BaCu2Se2 (I4/mmm): calculated and measured properties

Volume
- calculated, optB86b-vdW: 21.22 Å³/atom
- calculated, DFT (LDA): 20.08 Å³/atom
- calculated, r2SCAN+rVV10: 21.11 Å³/atom
- calculated, DFT (r2SCAN): 21.51 Å³/atom
- calculated, DFT (PBE): 21.88 Å³/atom
- calculated, hybrid DFT (HSE06): 21.77 Å³/atom
- calculated, CHGNet 0.3.0 (machine-learned potential): 21.86 Å³/atom
- calculated, PBE+D3: 21.13 Å³/atom
- calculated, PET-OMAD-S (machine-learned potential): 20.67 Å³/atom
- calculated, DFT (PBEsol): 20.6 Å³/atom
- calculated, WC: 20.88 Å³/atom
- calculated, MACE-MPA-0 (machine-learned potential): 22.36 Å³/atom
- calculated, PET-OMat-S (machine-learned potential): 21.89 Å³/atom
- calculated, r2SCANh: 21.55 Å³/atom
- measured: 21.52 Å³/atom (diffraction)

Lattice constant a
- calculated, DFT (PBEsol): 3.99 Å
- calculated, DFT (r2SCAN): 4.04 Å
- calculated, hybrid DFT (HSE06): 4.06 Å
- calculated, DFT (PBE): 4.085 Å
- measured: 4.04 Å

Lattice constant c
- calculated, DFT (r2SCAN): 13.18 Å
- calculated, hybrid DFT (HSE06): 13.21 Å
- calculated, DFT (PBEsol): 12.94 Å
- calculated, DFT (PBE): 13.22 Å
- measured: 13.185 Å (diffraction)